Ti (Fm-3m) by MACE-MPA-0 (machine-learned potential) => volume 17.4 Å³/atom; vs observed: Ti (P63/mmc): volume 17.66 Å³/atom (diffraction)
Co3NiSi4 (R3), -1% biaxial strain in the (11-20) plane by PET-OMAD-S (machine-learned potential) => volume 10.5 Å³/atom
CO<sub>4</sub>Si (Cmmm, No. 65), under 2 GPa by HSE06@PBE => calculated smallest direct gap 4.382 eV
Zn<sub>3</sub>Ge<sub>2</sub> (zinc germanide) (P4/mbm, No. 127), under 16 GPa by PBE => density of states within about 0.2 eV of the Fermi level 0.330 states/eV per atom